DFT results

With r²SCAN, we obtain for Co2ZrGe2 (cobalt zirconium germanide) [I4/mmm] ((110)-plane biaxial strain: +1.6%, cell clamped out of plane) (remark: without LO-TO splitting) a maximum zone-center phonon frequency (no LO-TO splitting) of 319 1/cm.
With GGA-PBEsol, we obtain for intermetallic NbNi2 [C2/m] a density of states within about 0.4 eV of the Fermi energy of 0.753 states/eV per atom and a frequency of the highest optical mode at Γ in the computed cell of 282.7 1/cm.
With GGA-PBEsol, we obtain for GdTaO4 [P2/c] (+2% biaxial strain in the (001) plane) a magnetization M of 1.2 μB/atom. Experiment gives unstrained GdTaO4 (C2/c) a saturation moment per atom of 1.147 μB (powder, saturating magnetisation at 2 K and 9 T).
With PET-MAD-S 1.6 (machine-learned potential), we obtain for Ba3NF3 [P21/m] (remark: without LO-TO splitting) a maximum zone-center phonon frequency (no LO-TO splitting) of 360 1/cm.
Calculations on CuGaW2O6 (copper gallium tungsten oxide) [R3] (-0.8% equibiaxial strain in (0001)) with GGA-PBEsol (remark: without LO-TO splitting) yield a maximum zone-center phonon frequency (no LO-TO splitting) of 647 1/cm.
Calculations on intermetallic ZrAuAg4 [P6/mmm] (in the unit cell of ZrAuZn4) with r²SCAN (remark: without LO-TO splitting) yield a maximum zone-center phonon frequency (no LO-TO splitting) of 282 1/cm.
Calculations on intermetallic Ir2NiCuAl4 [Cmmm] with AM05 yield a cell volume per atom of 13 A^3/atom.
Calculations on tetragonal HfO2 (at a pressure of 7.5 GPa) with N12-SX yield a theoretical direct gap Eg,dir of 6.735 eV. Experiment gives HfO2 (phase not stated) at ambient pressure a smallest direct gap of 5.9 eV.